DFT results

Compound, Space group, System, Method, Remark, Result, expt.
ordered Zr₀.₅Ti₀.₅Si, "Pmc2₁, #26", superlattice with a 4 + 4 repeat, WC, -, calculated E_g 0.00 eV, -
ordered Mg₀.₅Cd₀.₅GeAs₂, "I-4, #82", superlattice with a 1 + 1 repeat, DFT-PBE, -, average volume per atom 25.8 Å³/atom, -
FeMoCo₃Pt₃, "Pmm2, #25", superlattice with a 2 + 2 repeat, DFT-PBE, -, E_form -0.12 eV per atom, -
PtSe₂, -, "2D sheet, bilayer, 180° twist, Se above subsurface Se", hybrid DFT (HSE06), -, calculated minimum direct energy gap 1.607 eV, -
rock-salt CaTe, Fm-3m, -, SCAN, -, average volume per atom 32.5 Å³/atom, volume 31.93 Å³/atom (diffraction)
ordered Ti₀.₅Zr₀.₅N, "P-6m2, #187", -, optB88-vdW, doubtful: it includes the strain energy of another functional's geometry, E_form -1.82 eV per atom, -
PtNiSi, "F-43m, #216", -, rSCAN, -, N(E) within ~0.4 eV of E_F 0.449 states/eV per atom, -
ordered Hf₀.₅Ti₀.₅SiO₄, "Cmmm, #65", superlattice with a 1 + 1 repeat, AM05, -, average volume per atom 9.6 Å³/atom, -
InGaO2, -, "sheet, two layers, parallel, O over O", DFT-PBE, doubtful: the smearing may have much effect on the result, EA 7.11 eV, -
V3Mn3Pb2, P-6m2, -, DFT (r2SCAN), doubtful, magnetization M 0.41 μB/atom, -
TaSnC2, P3m1, 4 + 4 superlattice, SevenNet-0 (machine-learned potential), -, average volume per atom 15.2 Å³/atom, -
ordered In₀.₅Ga₀.₅S, -, "2D sheet, 180°-twisted bilayer, S-on-S stacking", PBE+D3(BJ), doubtful, ionization energy 5.89 eV, -
MoTe₂, -, "2D sheet, bilayer, 0° twist, Te atop Mo", HSE06@PBE, "doubtful: the step to a band edge, which was taken from another method's bands, may not hold here", EA 3.52 eV, -
NbWS2Se2, Pm, -, PBE+D3(BJ), -, calculated E_g 0.00 eV, -
SnS2, -, "sheet, two layers, parallel, S over a deeper S", DFT (r2SCAN), -, ionization energy 7.04 eV, -
Li₄ZnFeO₄, "P-3m1, #164", superlattice with a 2 + 2 repeat, DFT-PBEsol, -, E_form -1.59 eV per atom, -
ordered Sn₀.₅Ge₀.₅S₀.₂₅Se₀.₅Te₀.₂₅, "Pm, #6", superlattice with a 2 + 2 repeat, rev-vdW-DF2, -, hole conductivity effective mass (directional harmonic mean) 0.333 m_0, -
RbCaYTe₃, "Cmcm, #63", -, DFT-PBE, -, E_form -1.32 eV per atom, -
ordered Mg₀.₅Cd₀.₅O, "P-4m2, #115", -, WC, -, calculated E_g 0.95 eV, -
ordered GaAs₀.₅P₀.₅, "P-4m2, #115", superlattice with a 3 + 3 repeat, GFN1-xTB (tight binding), -, Debye temperature Θ_D from the average sound velocity 315.2 K, -
SnBiSbS₄, -, "2D sheet, bilayer, 180° twist, S above subsurface S", PBE0@PBE, doubtful, ionization energy 6.31 eV, -
Au₂Bi₂PNCl₂, "R3m, #160", superlattice with a 1 + 1 repeat, rSCAN, -, calculated E_g 0.00 eV, -
CuIr, P4/nmm, 2 + 2 superlattice, DFT-PBE, -, E_form 0.06 eV per atom, -
ordered HfBr₁.₅Cl₁.₅, "P-62m, #189", -, PBE+D3(BJ), doubtful, nearest-neighbor distance averaged over all atoms 2.583 Å, -